DFT results

At the PBEsol+D3 level, the (11-20) surface of InGa4Bi (P6/mmm) (7.1 Å film) shows a theoretical energy gap of 0.0 eV. According to PBEsol, a (110) slab of AuFe₂Pt (about 8 Å thick, with copper in place of the outermost gold) has a theoretical energy gap of 0.0 eV. At the vdW-DF2 level, Cd₂PdPt₃Y₂ (Cm, No. 8) shows a theoretical energy gap of 0.0 eV. At the optB86b-vdW level, the (0 1 0) surface plane of Cd₂IP₃ (C2/c, No. 15) (t_film = 9.3 Å) shows a theoretical energy gap of 0.2 eV. When bulk Cd2IP3 (C2/c) is measured, the band gap is 1.74 eV (powder). At the HSE06 level, the (0 0 1) surface plane of BCsH₄ (F4̄3m, No. 216) (t_film = 3.6 Å) shows a theoretical energy gap of 6.3 eV. At the r2SCAN level, the (1 0 0) surface plane of AuCu₂Mg (I4/mmm, No. 139) (t_film = 7.7 Å) shows a theoretical energy gap of 0.0 eV. At the LDA level, the (1 1 0) surface plane of CaCuY₂ (P4/mmm, No. 123) (t_film = 12.4 Å) shows a theoretical energy gap of 0.0 eV. At the HSEsol level, MgSe₅Zn₄ (I4̄, No. 82) shows a theoretical energy gap of 2.4 eV. According to HSE06, Sr2PtIn6 (P-3m1) has a theoretical energy gap of 0.0 eV. At the PBEsol level, the (1 0 0) surface plane of BrOPu (P4/nmm, No. 129) (t_film = 6.1 Å) (remark: doubtful) shows a theoretical energy gap of 0.0 eV. According to HSEsol, Ni₄Pd (Immm, No. 71) has a theoretical energy gap of 0.0 eV. According to HSE06, Ca₂Cd₂P₃ (C2/m, No. 12) has a theoretical energy gap of 1.3 eV.